DFT results

We ran LDA (VWN) on CoAuSn4 [C2/m] and found that its net magnetic moment μ is 0.1 μB per atom.
We ran r2SCAN+D3(BJ) on ordered In₀.₅Al₁.₅AsN [C2] and found that its calculated minimum direct band gap is 1.607 eV.
In experiments on NbAs (I41md), the Debye temperature is 450 K (Weyl semimetal phase, single crystal, calorimetric, thermal relaxation calorimetry). We ran PBE on NbAs [I4₁md] and found that its elastic stiffness constant C44 is 85.76 GPa, its Voigt-Reuss-Hill Poisson ratio ν_VRH is 0.270, its polycrystalline longitudinal sound velocity is 5.976 km s⁻¹, its isotropic aggregate V_S is 3.355 km s⁻¹ and its elastic Debye temperature θ_D is 426.0 K.
When TiCoNiSi₆ [I4mm] (uniaxially strained by +4.5% along [100], zero transverse strain) is calculated with PBE, the calculated band gap is 0.0 eV.